First-principles data

| crystal | symmetry | system | theory | result | experiment |
|---|---|---|---|---|---|
| Ti6WIr5 intermetallic | Cmmm | - | r2SCAN meta-GGA | a 4.303 Å; b-axis lattice constant 12.92 Å; unit-cell parameter c 6.454 Å; crystallographic density Dx 13.26 g cm⁻³; average nearest-neighbor distance ⟨dNN⟩ 2.672 Å; mean nearest-neighbour (NN) distance of titanium for a coordination number of 14 2.868 Å | - |
| indium oxide (In2O) | - | isolated sheet | r2SCAN+D3(BJ) | a 3.185 Å; average nearest-neighbor distance ⟨dNN⟩ 2.418 Å; thickness between the outermost atoms 3.141 Å | - |
| TiTcPdAl intermetallic | F-43m | - | r2SCAN meta-GGA | a 6.134 Å; crystallographic density Dx 8.033 g cm⁻³; average nearest-neighbor distance ⟨dNN⟩ 2.656 Å; mean nearest-neighbour (NN) distance of palladium for a coordination number of 8 2.656 Å | - |
| TiSeHBr | R3m | - | HSE06+D3 | a 3.362 Å; unit-cell parameter c 20.47 Å; crystallographic density Dx 5.163 g cm⁻³; average nearest-neighbor distance ⟨dNN⟩ 2.270 Å; mean nearest-neighbour (NN) distance of titanium for a coordination number of 3 1.941 Å | - |
| NiZn3 intermetallic | I4/mmm | - | r2SCAN meta-GGA | a 3.611 Å; unit-cell parameter c 7.738 Å; crystallographic density Dx 8.387 g cm⁻³; average nearest-neighbor distance ⟨dNN⟩ 2.554 Å; mean nearest-neighbour (NN) distance of nickel for a coordination number of 12 2.615 Å | - |
| chromium nitride (CrN) | Pnma | - | r2SCAN meta-GGA | a 5.076 Å; b-axis lattice constant 2.701 Å; unit-cell parameter c 4.737 Å; crystallographic density Dx 6.750 g cm⁻³; average nearest-neighbor distance ⟨dNN⟩ 1.963 Å; mean nearest-neighbour (NN) distance of nitrogen for a coordination number of 6 2.022 Å | a = 5.757, b = 2.964, c = 4.134 Å (diffraction, on the paper's own axes); CrN (cubic, Fm-3m): density = 6.14 g/cm³ (theoretical density) |
| CsHTe | P2_1/m | - | HSE06 hybrid DFT | a 5.257 Å; b-axis lattice constant 6.026 Å; unit-cell parameter c 7.997 Å; crystallographic density Dx 3.505 g cm⁻³; average nearest-neighbor distance ⟨dNN⟩ 2.269 Å; β (conventional cell) 102.1 ° | - |
| NiZnGa intermetallic | P4_2/mmc | - | r2SCAN meta-GGA | a 4.134 Å; unit-cell parameter c 5.175 Å; crystallographic density Dx 7.279 g cm⁻³; average nearest-neighbor distance ⟨dNN⟩ 2.438 Å; mean nearest-neighbour (NN) distance of zinc for a coordination number of 10 2.662 Å | - |